- Cd1 Se1 Te5 Zn5 (space group P3m1, no. 156): SevenNet-l3i5 (machine-learned potential) incompressibility 42 GPa
- Cd1 Mg1 S1 Se1 (space group Pmm2, no. 25): DFT (LDA) incompressibility 59 GPa
- Cd3 S2 Se1 (space group P-3m1, no. 164): MACE-MPA-0 (machine-learned potential) incompressibility 66 GPa
- Hf1 N6 Zr5 (space group C2/m, no. 12): DFT-PBEsol incompressibility 272 GPa
- BaBrI (space group P3m1): rev-vdW-DF2 incompressibility 12 GPa
- rutile TiO2 (space group P42/mnm): DFT-PBEsol incompressibility 229 GPa; vs experiment: bulk modulus 213 GPa (Hill average of measured elastic constants)
- As2 In6 P1 Sb3 (space group Pm, no. 6): DFT-PBEsol incompressibility 49 GPa
- altaite (lead telluride): PET-OMat-S (machine-learned potential) incompressibility 37 GPa; vs experiment: bulk modulus 39.8 GPa
- La2LuTaO7 (space group Cmmm): MACE-MPA-0 (machine-learned potential) incompressibility 136 GPa
- ordered Ga0.5In0.5Sb (space group P3m1, no. 156): DFT-PBE incompressibility 40 GPa
- Mn1 Pd4 (space group I4/mmm, no. 139): PET-OMat-S (machine-learned potential) incompressibility 87 GPa
- Be4Zn4S7Se (space group P3m1): PET-OMat-S (machine-learned potential) incompressibility 75 GPa
- PtSn (space group Pm-3m), on the lattice of CoSn: DFT-r2SCAN incompressibility 352 GPa
- cubic perovskite barium ruthenate (space group Pm-3m, no. 221): DFT-PBE incompressibility 148 GPa
- As2 In4 N1 P1 (space group P1, no. 1), ordering with P1 symmetry, 58% of pairs unlike: PET-OMat-S (machine-learned potential) incompressibility 59 GPa
- Cd4 Ge1 O8 Si1 (space group P3m1, no. 156): DFT-PBEsol incompressibility 108 GPa